{"formula": "Cu3NbSeS3", "sg": "R3m", "xc": "DFT (PBE)", "static dielectric constant": 6.9}
{"formula": "PtNi3Si4", "sg": "Pmc21", "case": "neutral Pt self-interstitial, 32-atom supercell, elemental reference states", "xc": "PET-OMat-S (machine-learned potential)", "formation energy [eV]": 0.45}
{"formula": "LaRu2P2", "sg": "I4/mmm", "case": "Sb substituting for P, 1 in 10", "xc": "DFT (PBE)", "remark": "doubtful: it includes the strain energy of another functional's geometry", "substitution energy [eV]": 1.73}
{"formula": "Nb2O5 (niobia)", "sg": "Pmmn", "xc": "SevenNet-0+D3(BJ) (machine-learned potential)", "formation energy [eV per atom]": -2.53, "lab value": "Nb2O5 (phase not stated): formation enthalpy = -462.96 kcal/mol (298 K)"}
{"formula": "α-cristobalite-like CO2", "sg": "P41212", "case": "(100) surface, 6.0 Å film", "xc": "DFT (PBE)", "theoretical band gap [eV]": 4.83}
{"formula": "Be2Zn3SeSTe3", "sg": "Pm", "xc": "DFT (PBE)", "volume [Å³ per atom]": 23.8}
{"formula": "SnGeS2Se2", "sg": "Pm", "xc": "PBE+D3", "remark": "doubtful: the gap is so narrow that the bands may be inverted", "mean electron effective mass [electron masses]": 0.41}
{"formula": "CdZnGe2O6", "sg": "R3", "case": "neutral Cd interstitial, 40-atom cell, from the pure elements", "xc": "WC", "remark": "doubtful: it includes the strain energy of another functional's geometry", "formation energy [eV]": 3.98}
{"formula": "TiIn", "sg": "P-6m2", "xc": "DFT (PBE)", "volume [Å³ per atom]": 20.1}
{"formula": "rammelsbergite (NiAs2)", "sg": "Pnnm", "case": "(001) surface, 8.8 Å film", "xc": "DFT (PBEsol)", "surface energy [J/m²]": 1.25}
{"formula": "AgCuAl2", "sg": "Imm2", "case": "(100) surface plane, 8.7 Å thick film", "xc": "PBE+D4", "work function [eV]": 4.11}
{"formula": "zinc-blende InP", "sg": "F-43m", "xc": "DFT (PBEsol)", "volume [Å³ per atom]": 25.4, "lab value": "volume = 25.03 Å³/atom (diffraction)"}
{"formula": "ZrNi4As2", "sg": "P42/mnm", "case": "(001) surface plane, 9.3 Å thick film", "xc": "SevenNet-0 (machine-learned potential)", "surface energy [J/m²]": 1.32}
{"formula": "CdZn5O6", "sg": "P3m1", "case": "P-on-O substitution (site 4 of 6), 16.7% P substitution", "xc": "DFT (PBEsol)", "remark": "doubtful", "net spin moment of the cell [μB]": 0.124, "largest spin moment on one atom [μB]": 0.042}
{"formula": "Co6NiPdSi8", "sg": "R3", "xc": "GFN1-xTB (tight binding)", "elastic constant C44 [GPa]": 61.08, "highest zone-centre vibration of the computed cell [cm⁻¹]": 391.0, "energy of mixing from Co3NiSi4 and Co3PdSi4 in the R3 structure [meV/atom]": 0.025, "Poisson's ratio (Hill average)": 0.345, "longitudinal speed of sound in a polycrystal [km/s]": 6.042, "transverse speed of sound in a polycrystal [km/s]": 2.937}
{"formula": "In2Al2P3As", "sg": "Cm", "xc": "DFT (PBE)", "volume [Å³ per atom]": 24.2}
{"formula": "nickeline (NiAs)", "sg": "P63/mmc", "case": "(11-20) surface, 9.1 Å film", "xc": "DFT (PBE)", "surface energy [J/m²]": 0.89}
{"formula": "Sc3NTe3", "sg": "P-62m", "case": "C substituting for N, 1 in 4", "xc": "DFT (PBEsol)", "density of states within about 0.4 eV of the Fermi level [states/eV per atom]": 0.219}
{"formula": "In6Se3Te2S", "case": "isolated sheet", "xc": "revPBE", "remark": "doubtful", "electron affinity [eV]": 3.91}
{"formula": "Cd3SSeTe", "sg": "P3m1", "case": "neutral Cd self-interstitial, 36-atom supercell, elemental reference states", "xc": "MACE-MPA-0+D3(BJ) (machine-learned potential)", "formation energy [eV]": 1.19}
{"formula": "BiSeI", "sg": "Pnma", "xc": "HSE06@PBE", "theoretical smallest direct gap [eV]": 2.245, "lab value": "BiSeI (Pnma): smallest direct gap = 1.39 eV (film, room-temperature photoluminescence peak)"}
{"formula": "PbSn4Se5", "sg": "I4/mmm", "case": "(110) surface plane, 6.0 Å thick film", "xc": "DFT (PBEsol)", "electron affinity [eV]": 3.44}
{"formula": "WMoGe2Si2", "sg": "Amm2", "case": "(010) surface plane, 9.3 Å thick film", "xc": "DFT (PBE)", "mean distance to the nearest neighbour [Å]": 2.558, "distance between the film's outermost nuclei [Å]": 7.438, "shortest distance between two atoms [Å]": 2.532}
{"formula": "PdNi3Si4", "sg": "Pm", "xc": "DFT (PBE)", "density of states within about 0.4 eV of the Fermi level [states/eV per atom]": 0.299, "shear modulus (Hill average) [GPa]": 75.28, "Young's modulus (Hill average) [GPa]": 195.5}